Calculated properties

trigonal Mo$_3$S$_3$Se$_2$Te (space group P3m1, #156) by r2SCAN+D3(BJ) → formation energy from the elements -0.8 eV per atom
tetragonal W-Pt compound WPt$_7$ (space group I4/mmm, #139) by LDA → average DOS within approximately ±0.2 eV of the Fermi level 1.053 states/eV per atom
orthorhombic zirconium cobalt germanide ZrCoGe (space group Pnma, #62), -1% uniaxial deformation along [010] by r2SCAN → a-axis length 6.556 Å, lattice parameter b 3.885 Å, unit cell dimension c 7.204 Å, crystallographic density D$_x$ 8.066 g/cm^3, average nearest-neighbor distance 2.494 Å, shortest Zr–X distance (X in the first shell) 2.725 Å
monoclinic C$_{20}$H$_{28}$I$_2$O$_4$ (space group P2$_1$/c, #14) by HSE06+D3(BJ) → K$_0$ 9 GPa
hexagonal Co-Pd compound CoPd$_5$ (space group P$\bar{6}$m2, #187), (0001)-plane biaxial strain: +0.8% by vdW-DF → average DOS within approximately ±0.2 eV of the Fermi level 1.449 states/eV per atom, spin polarisation of the electronic states near the Fermi level -35.90 %, largest local spin magnetic moment μ$_{spin}$ 1.990 μB
La2CuO4 (space group Cmce), +1.5% biaxial strain in the (001) plane by SevenNet-l3i5 (machine-learned potential) → mean atomic volume 14 Å^3/atom [experiment: unstrained La2CuO4 (Cmce): volume = 13.58 Å³/atom (diffraction)]
Bi3O4I (space group P4/mmm) by AM05 → calculated bandgap 1.2 eV
Y4SnN5 (space group I4/m) by BEEF-vdW → formation energy from the elements -1.2 eV per atom
tetragonal CdGeP$_2$ (cadmium germanium diphosphide) (space group P$\bar{4}$m2, #115), constrained to the CdSnP$_2$ lattice by r2SCAN → average DOS within approximately ±0.2 eV of the Fermi level 0.102 states/eV per atom
NbSn2Se2S4 (space group C2/m) by r2SCAN+D3(BJ) → average DOS within approximately ±0.2 eV of the Fermi level 0.230 states/eV per atom
RbHgBr3 (space group Pm-3m) by LAK → mean atomic volume 36 Å^3/atom
Bi3Se4 (space group R-3m), -1% uniaxial strain along [0001] by LDA → calculated bandgap 0.0 eV